DFT results

triclinic WCuO₄ in #2 by r²SCAN+D3 -> bulk modulus B0 128 GPa; vs experiment: bulk modulus = 139 GPa
calcite-type CoCO₃ by PBE+D3, Reuss's bound, as under hydrostatic pressure (remark: D3 may have made this false) -> bulk modulus B0 119 GPa; vs experiment: bulk modulus = 125 GPa (calcite structure, powder, 300 K, high-pressure energy-dispersive XRD)
CrYO₄ in #141 by hybrid DFT (HSE06) -> bulk modulus B0 134 GPa; vs experiment: bulk modulus = 136 GPa (zircon, powder, 300 K, high-pressure XRD)
θ-CuAl2 in I4/mcm by r²SCAN+D4 -> bulk modulus B0 119 GPa; vs experiment: bulk modulus = 117 GPa (powder, equation of state fit)
α-quartz-type GaAsO₄ by vdW-DF3-opt2, Reuss's bound, as under hydrostatic pressure -> bulk modulus B0 36 GPa
Ca₄LaO₁₀B₃ in #8 by vdW-DF-cx -> bulk modulus B0 99 GPa
euclase (BeAlSiO₅H) by r²SCAN, Reuss's bound at 300 K -> bulk modulus B0 152 GPa; vs experiment: bulk modulus = 159 GPa (euclase, single crystal, isothermal, pressure derivative assumed 4, static compression)
GdFeO3 in Pnma by r²SCAN+D4 -> bulk modulus B0 193 GPa; vs experiment: bulk modulus = 182 GPa (GdFeO3-type perovskite, isothermal, from high-pressure compression)
Cs2KMnF6 in Fm-3m by PET-OMat, Reuss's bound at 300 K, on a structure that the potential relaxed and DFT didn't -> bulk modulus B0 26 GPa
sursassite Mn₂Al₃Si₃O₁₄H₃ by rVV10 -> bulk modulus B0 134 GPa
berndtite (SnS₂) in #164 by HSEsol -> bulk modulus B0 24 GPa; vs experiment: bulk modulus = 27.9 GPa
NH₄Cl in #215 by optB86b-vdW -> bulk modulus B0 27 GPa; vs experiment: NH4Cl (solid, Pm-3m): bulk modulus = 17.8 GPa (298 K, adiabatic)